Simulation summary

1. Co2 Ni1 Rh1 (space group P4mm): DFT-r2SCAN unit-cell parameter a 2.574 Å, cell parameter along the c axis 7.029 Å
2. Lu2Ti2O7 (space group C2/m), neutral O vacancy (3-fold site), 33-atom cell: DSH calculated widest gap in the density of states around E_F 3.910 eV, calculated occupied-unoccupied gap 3.310 eV
3. Au2 Cu4 Pd1 Sn5 (space group P3m1), neutral Sn antisite on the Cu site (site 1 of 4), 36-atom cell: DFT-r2SCAN mean outward displacement of first-shell atoms from the defect site 0.191 Å, largest displacement of a host atom 0.233 Å
4. SnGe3 (space group Cm), Bi substituting for Ge (site 10 of 12), 1 in 36: DFT-HSE06 DOS within ~0.4 eV of E_F 0.099 states/eV per atom
5. KNbO3 (space group Amm2), neutral Nb-on-K antisite, 30-atom cell: DFT-HSE06 (remark: doubtful: the moment doesn't fit the electron count, so bands are partly filled on this k-mesh) calculated widest gap in the density of states around E_F 2.196 eV, calculated occupied-unoccupied gap 0.000 eV, total spin magnetic moment of the cell 1.25 Bohr magnetons, max. atomic spin moment m_s 0.628 Bohr magnetons
6. In11 Sr3 (space group C2/m), substitutional Ge on the In site (10-fold site), 1 in 22: DFT-HSE06 DOS within ~0.4 eV of E_F 0.340 states/eV per atom
7. AgInSnSe4 (space group Imma): DFT-HSE06 E_f -0.46 eV per atom
8. Ag1 F6 Re1 (space group R3̄), substitutional Fe on the Re site, 1 in 4: DFT-PBEsol (remark: doubtful: two programs disagree under PBEsol) max. atomic spin moment m_s 3.524 Bohr magnetons
9. C1 Pd1 Ta2 (space group R3̄m), neutral Ta vacancy, 28-atom cell, from the pure elements: GAM (remark: doubtful: it includes the strain energy of another functional's geometry) energy of formation 3.73 eV
10. TaNb2W2Mo (space group Cmmm): PET-OMat-S (machine-learned potential) atomic volume 17.0 Å³ per atom
11. Al1 Cd4 S12 Zn7 (space group P3m1), far pair: DFT-r2SCAN (remark: doubtful: the reference from which the result counts may be unsound) energy of the pair relative to the two isolated defects -0.075 eV
12. strontium orthostannate (space group Cmce), substitutional Ti on the Sr site, 1 in 8: r2SCAN+SOC calculated widest gap in the density of states around E_F 2.174 eV, calculated occupied-unoccupied gap 2.174 eV; vs measured: undoped Sr2SnO4 (Cmce): optical gap 4.6 eV (roughly, at an unstated temperature, by optical absorption)
13. ordered SnS₁.₅Se₀.₅ (space group P1̄), 2D slab, 1 layer: r2SCAN+D3(BJ) CBM effective mass 0.36 mₑ
14. Ge8 S3 Se1 Te4, 2D slab: DFT-PBEsol mixing energy relative to isostructural Ge₂SeTe and Ge₂STe sheets -0.658 meV per atom
15. Al1 Au1 S2 (space group C2/c), (0 0 1) face, 11.7 Å film: DFT-r2SCAN VBM depth below vacuum 5.81 eV
16. Ni1 Pt2 W1 (space group I4/mmm), (1 0 0) face, 9.5 Å film: DFT-r2SCAN E_surf 2.68 J m⁻²
17. Ni1 Ta3 (space group Pm3̄n), substitutional Co on the Ni site, 1 in 8: DFT (LDA) DOS within ~0.4 eV of E_F 0.989 states/eV per atom
18. Sn5O6 (space group P21/c), N substituting for O (site 2 of 3), 1 in 24: r2SCAN+rVV10 unit-cell parameter a 13.25 Å, lattice constant b 4.807 Å, cell parameter along the c axis 5.844 Å, average distance from the dopant site to its 3 nearest neighbors 2.042 Å, change in average atomic volume -1.612 %
19. Ca1 H6 Ir1 Na1 (space group F4̄3m), neutral Na vacancy, 72-atom cell: TM calculated widest gap in the density of states around E_F 3.332 eV, calculated occupied-unoccupied gap 0.000 eV
20. Ga3 In4 N7 (space group Cm): BEEF-vdW calculated occupied-unoccupied gap 0.051 eV
21. NaLa2FeO6 (space group R-3), neutral La vacancy, 30-atom cell: r2SCANh calculated widest gap in the density of states around E_F 0.953 eV, calculated occupied-unoccupied gap 0.450 eV, total spin magnetic moment of the cell 12 Bohr magnetons, max. atomic spin moment m_s 2.644 Bohr magnetons
22. Co1 Si1 Sr1 (space group P4/nmm), (1 0 0) face, 9.7 Å film: HSEsol (remark: doubtful: it includes the strain energy of another functional's geometry) E_surf 1.28 J m⁻²
23. Pd1 Rh2 Si2 (space group P4/mbm), (1 0 0) face, 13.8 Å film: DFT-PBEsol E_surf 2.28 J m⁻²
24. Ba1 Cu2 Ga5 (space group Immm), (0 1 0) face, 14.2 Å film: PET-OMat-S (machine-learned potential) E_surf 0.76 J m⁻²
25. HfZr2TiTe8 (space group P2/m), sheet, 1 layer: r2SCAN+SOC vacuum work function 4.92 eV
26. Cu1 La2 Ni4 Pd5 (space group Cmmm): MACE-MPA-0 (machine-learned potential) atomic volume 16.9 Å³ per atom
27. Hf5Ti2C7 (space group P-1), neutral C interstitial, 42-atom cell: DFT-HSE06 DOS within ~0.4 eV of E_F 0.117 states/eV per atom
28. Hf3 N5 Ti1 V1 (space group R3m), neutral vanadium antisite on the Ti site, 40-atom cell, from the pure elements: MACE-MPA-0 (machine-learned potential) energy of formation 1.40 eV
29. LaAuAl (space group Imm2), neutral La vacancy (12-fold site), 24-atom cell, from the pure elements: DFT-r2SCAN energy of formation 3.13 eV
30. alpha-niobium dioxide (space group I4₁/a), neutral O vacancy (site 4 of 4), 48-atom cell, O-rich: DFT-HSE06 (remark: doubtful: it includes the strain energy of another functional's geometry) energy of formation 6.07 eV
31. KLuO2 (space group P63/mmc), neutral H interstitial, 32-atom cell, from the pure elements: DFT (LDA) (remark: doubtful: it includes the strain energy of another functional's geometry) energy of formation 2.44 eV
32. pyrite-type lead dioxide, (1 1 0) face, 7.6 Å film: SG4 CBM depth below vacuum 6.62 eV